When a neutral S vacancy defect in Pb2STe (R-3m, #166) (28-atom supercell) is calculated with HSE06@PBE, the computed widest gap near the Fermi level is 0.574 eV and the computed gap between filled and empty levels is 0.574 eV.

When a substitutional Co atom in Fe (R-3m, #166) (+4.5% equibiaxial strain parallel to (111), Co doping level 5%) is calculated with DFT (PBEsol), the lattice constant a is 4.115 Å, the lattice constant c is 2.376 Å, the mean distance from the doped site to its 8 nearest neighbours is 2.466 Å and the change in volume per atom is 0.234 %.

When a neutral Ta vacancy in TaWSe4 (P-6m2) (24-atom cell, from the pure elements) is calculated with rev-vdW-DF2, the formation energy is 3.73 eV.

Experiment gives Mo0.5W0.5Se2 (monolayer, P63/mmc) an optical gap of 1.65 eV (monolayer, 12 K, photoluminescence). When MoWSe4 (P-3m1, #164) is calculated with PBE+D3(BJ), the computed widest gap near the Fermi level is 0.755 eV and the computed gap between filled and empty levels is 0.755 eV.

We ran PET-MAD-S 1.6+D3(BJ) (machine-learned potential) on 2H-SnS2 and found that its volume is 22.9 Å³ per atom.

Experiment gives Au (fcc, Fm-3m) a mean surface energy of 1.4 J/m². We ran DFT (PBEsol) on the (111) surface of Au (Fm-3m) (16.5 Å film) and found that its surface energy is 0.97 J/m².

We ran revPBE on CuAu7 (Fm-3m, #225) and found that its density of states within about 0.4 eV of the Fermi level is 0.300 states/eV per atom.

When In2SeS (P-3m1, #164) is calculated with PBE+D3(BJ)-ATM, the formation energy is -0.53 eV per atom.

When BeCd4Se2Te3 (Cm, #8) is calculated with DFT (r2SCAN), the hole mass (harmonic mean over directions) is 0.282 m_e.

We ran DFT (PBE) on Ag2Cu2ZnCd (Imm2, #44) (remark: doubtful: it includes the strain energy of another functional's geometry) and found that its energy of mixing from AgCuCd and AgCuZn in the Imma structure is 0.606 meV/atom.

When SnSe (alpha phase, Pnma) is measured, the band gap is 1.4 eV (few layers, film, 6 layers, 4.2 K, scanning tunneling spectroscopy). When a two-dimensional crystal of α-SnSe (4-layer) is calculated with rev-vdW-DF2, the computed band gap is 0.70 eV.

When a Ta-for-Sn substitution in SnPtTe4 (P2/m, #10) (1-in-4 replacement) is calculated with PBE+D3(BJ), the lattice constant a is 5.510 Å, the lattice constant b is 4.133 Å, the lattice constant c is 7.088 Å, the mean distance from the doped site to its 6 nearest neighbours is 2.783 Å and the change in volume per atom is -0.223 %.

We ran r2SCAN+rVV10 on WMo (Cmmm, #65) and found that its density of states within about 0.2 eV of the Fermi level is 0.482 states/eV per atom and its mean Fermi velocity is 8.118 10⁵ m/s.

We ran DFT (PBE) on the (0001) Re3Ni surface (P63/mmc, #194) (t_film = 6.6 Å) and found that its density of states within about 0.2 eV of the Fermi level is 0.984 states/eV per atom.

We ran DFT (PBE) on the (11-20) TiMoN2 surface (P-6m2, #187) (t_film = 7.2 Å) and found that its work function is 4.01 eV.

We ran HSEsol on Sn2S3Se (Pm, #6) and found that its computed band gap is 1.60 eV.

We ran WC on the (11-20) surface of 3R-CaSi2 (R-3m) (5.7 Å film) and found that its density of states within about 0.2 eV of the Fermi level is 0.459 states/eV per atom.

We ran DFT (PBEsol) on the (100) Mg3RuC4 surface (Immm, #71) (t_film = 5.1 Å) and found that its surface energy is 1.37 J/m².

When the (001) surface of rock-salt PbSe (Fm-3m) (18.3 Å film) is calculated with PW91, the surface energy is 0.18 J/m².

When the (111) Sn surface (Fm-3m, #225) (t_film = 11.2 Å) is calculated with DFT (r2SCAN), the density of states within about 0.2 eV of the Fermi level is 0.523 states/eV per atom.

Measurements on ZrTiO4 (orthorhombic, Pbcn) find a density of 5.15 g/cm³ (theoretical density from unit cell). When ZrTiO4 (I-4m2) is calculated with DFT (PBE), the lattice constant a is 3.915 Å, the lattice constant c is 10.23 Å, the density is 4.301 g/cm³, the mean distance to the nearest neighbour is 1.999 Å and the shortest distance between two atoms is 1.988 Å.

When Sn2SSe3 (C2/m, #12) is calculated with rSCAN, the hole mass (harmonic mean over directions) is 0.614 m_e.

We ran DFT (PBE) on the (110) β-MoGe2 surface (t_film = 7.1 Å) and found that its density of states within about 0.2 eV of the Fermi level is 0.772 states/eV per atom.

Experiment gives In (phase not stated) a work function of 4.12 eV (polycrystal or average over low-index faces). When the (110) surface of In (Im-3m) (8.1 Å film) is calculated with DFT (PBE), the work function is 3.90 eV.